Calculated properties

According to HSEsol, Reuss's bound, as under hydrostatic pressure, BaZnF4 (Cmc21) has a bulk modulus of 60 GPa.
According to GGA-PBE, α-Na$_{2}$B$_{4}$O$_{7}$ has an energy of formation of -2.36 eV per atom. In the lab, it shows a formation enthalpy of -777.7 kcal/mol, or -2.594 eV/atom (298 K, crystalline).
At the HSE06+D3 level, W$_{5}$B$_{21}$ (P6$_{3}$/m) shows a lattice constant a of 8.878 Å and a lattice constant c of 6.269 Å.
According to rVV10, Ca2CuO3 (Immm) has a spin moment of Cu of 0.28 μB. Experimentally, Ca2CuO3 (Immm) has an ordered moment of 0.09 μB (quasi one-dimensional corner-sharing Cu-O chain structure, single crystal, for Cu, zero-field muon spin relaxation).
At the optB86b-vdW level, BaB$_{6}$ (Pm$\bar{3}$m) shows an elastic constant C33 of 391 GPa, an elastic constant C44 of 107 GPa and an elastic constant C66 of 107 GPa.
At the r2SCAN0 level, tetragonal Cr$_{5}$Si$_{3}$ shows a volume of 15.0 Å³ per atom. When it is measured, the volume is 12.18 Å³/atom (diffraction).
According to HSE06+D3, ReO3-type ScF$_{3}$ has a computed least direct gap of 9.37 eV.
According to r2SCAN+U, fluorite TbO$_{2}$ (Fm$\bar{3}$m) (4f electrons treated as valence) has an energy of formation of -2.95 eV per atom. In the lab, it shows a formation enthalpy of -971.5 kJ/mol (298 K).
According to BEEF-vdW, MgZn2-type ScOs$_{2}$ has a net moment of 0.00 μB per atom.
According to r2SCAN+D3, CaB6 (Pm-3m) has an energy of formation of -0.48 eV per atom. In experiments on CaB6 (Pm-3m), the formation enthalpy is -28.6 kcal/mol (298 K).
According to HSE06 hybrid DFT, wurtzite GaN (P6$_{3}$mc) (geometry: r2SCAN) (remark: on the structure from r²SCAN) has an electronic permittivity of 5.13. As measured, it has an electronic permittivity of 5.35 (hexagonal, 298 K).
At the HSE06 hybrid DFT level, KAg$_{2}$SbS$_{3}$ (P$\bar{1}$) (geometry: r2SCAN) shows a computed band gap of 2.60 eV.
At the r2SCAN meta-GGA level, Na$_{3}$MoO$_{4}$Cl (P4/nmm) shows a cohesive energy of 4.59 eV per atom.
According to SCAN, ThCr2Si2-type LaPd$_{2}$As$_{2}$ has a lattice constant a of 4.319 Å and a lattice constant c of 10.367 Å.
According to r2SCAN-L, 3C-SiC (F$\bar{4}$3m) has an energy of formation of -0.23 eV per atom. In the lab, it shows a formation enthalpy of -73.1 kJ/mol (give or take 0.033, at 298 K).
At the r2SCAN meta-GGA level, PdSn2 (I41/acd) shows a cohesive energy of 3.87 eV per atom.
At the mBJ level, chalcopyrite CuGaSe$_{2}$ (geometry: r2SCAN) shows a computed least direct gap of 1.02 eV. Experiment gives it a band gap of 1.65 eV (optical absorption).
According to optB88-vdW, orthorhombic NiSi (Pnma) has a volume of 12.3 Å³ per atom. When it is measured, the volume is 12.15 Å³/atom (diffraction).
According to LAK, cotunnite-type PbBr2 (Pnma) has a volume of 33.1 Å³ per atom. Experimentally, it has a volume of 30.34 Å³/atom (diffraction).
At the PET-OMAD, Reuss's bound at 300 K, on a structure that the potential relaxed and DFT didn't level, alpha-WB (I41/amd) shows a bulk modulus of 299 GPa. In the lab, WB (I41/amd) shows a bulk modulus of 381 GPa (powder, radial X-ray diffraction in a diamond anvil cell to 36 GPa).
At the revPBE level, KCu$_{3}$S$_{2}$ (C2/m) shows an energy of formation of -0.43 eV per atom.
At the r2SCAN+D3 level, FeB-type LaSi (Pnma) shows a lattice constant a of 8.422 Å, a lattice constant b of 4.001 Å and a lattice constant c of 6.045 Å. In experiments on it, a = 8.38, b = 3.99, c = 6.02 Å (diffraction, on the paper's own axes).
According to r2SCAN+D3, TiOBr (Pmmn) has an energy of formation of -2.39 eV per atom.
At the r2SCAN meta-GGA level, cubic KTaO$_{3}$ (remark: of the electrons alone, at long wavelengths) shows a refractive index of 2.21. When it is measured, the refractive index is 2.152 (single crystal, refractive index at 1539 nm).
According to vdW-DF2, Na$_{2}$ZnSn$_{2}$S$_{6}$ (Fdd2) has a volume of 27.6 Å³ per atom. Experimentally, it has a volume of 25.28 Å³/atom (293 K, diffraction).
At the rev-vdW-DF2 level, SmAlO$_{3}$ (Pnma) shows an isotropic shear modulus of 117 GPa, an isotropic Young's modulus of 291 GPa, an isotropic Poisson's ratio of 0.244, an elastic constant C11 of 294 GPa, an elastic constant C12 of 103 GPa and an elastic constant C13 of 112 GPa. In the lab, it shows a shear modulus of 123 GPa (perovskite, isotropic aggregate value).
According to r2SCAN0, double perovskite Sr$_{2}$YTaO$_{6}$ has a volume of 13.9 Å³ per atom. When it is measured, the volume is 14.04 Å³/atom (293 K, diffraction).
At the optB88-vdW level, beta-SrCN$_{2}$ (R$\bar{3}$m) shows an energy of formation of -0.99 eV per atom. Experiment gives SrCN2 (phase not stated) a formation enthalpy of -72.5 kcal/mol (298 K).
According to GGA-PBEsol, BaMn2P2 (I4/mmm) has a lattice constant a of 3.750 Å and a lattice constant c of 12.614 Å. Experimentally, it has a = 4.038, c = 13.065 Å (ThCr2Si2-type tetragonal, 300 K, powder XRD).
According to r2SCAN+rVV10 with independent particles and HSE06's gap, at 589 nm, 1T-ZrS$_{2}$ (at the r2SCAN+rVV10 geometry) has a refractive index of 3.30 and a birefringence of 0.537. Experimentally, it has a refractive index of 3.14 (at 589 nm, middle principal value).
According to optB86b-vdW, Li2GeO3 (Cmc21) has an elastic constant C33 of 131 GPa, an elastic constant C44 of 51.2 GPa and an elastic constant C66 of 36.0 GPa.
According to PBE+D3, RbTiO(PO4) (Pna21) has a volume of 14.1 Å³ per atom. Experimentally, it has a volume of 14.00 Å³/atom (diffraction).